When Sr2CaPbSe4 in P2/m, monoclinic is calculated with r2SCAN+rVV10, the volume is 29.0 Å³ per atom. We ran r2SCAN+U+rVV10 on K2MnI5 in I4mm, tetragonal and found that its volume is 41.7 Å³ per atom. When MgCu4Al8 in I4/mmm, tetragonal is calculated with r2SCAN meta-GGA, the volume is 14.8 Å³ per atom. We ran r2SCAN+rVV10 on TlBSe2S in Cc, monoclinic and found that its volume is 22.9 Å³ per atom. When CuAu2Zn in P4/mmm, tetragonal is calculated with r2SCAN meta-GGA, the volume is 15.0 Å³ per atom. When Ca2PdGa3 in Fmmm, orthorhombic is calculated with r2SCAN meta-GGA, the volume is 21.1 Å³ per atom. Measurements on NaLiNi(PO4)F (P21/c) find a volume of 10.54 Å³/atom (293 K, diffraction). When NaLiNi(PO4)F in P21/c, monoclinic is calculated with r2SCAN+U, the volume is 10.6 Å³ per atom. When KPd2Se3 in R-3m, rhombohedral is calculated with r2SCAN+rVV10, the volume is 24.6 Å³ per atom. When SrLaAg3 in Cmcm, orthorhombic is calculated with r2SCAN meta-GGA, the volume is 27.7 Å³ per atom. When Ca2GaGe in P21/m is calculated with r2SCAN meta-GGA, the volume is 25.4 Å³ per atom. We ran r2SCAN meta-GGA on Rh5Ir6Cu in Immm, orthorhombic and found that its volume is 13.8 Å³ per atom. We ran r2SCAN meta-GGA on MgScCrS4 in Imma and found that its volume is 20.2 Å³ per atom.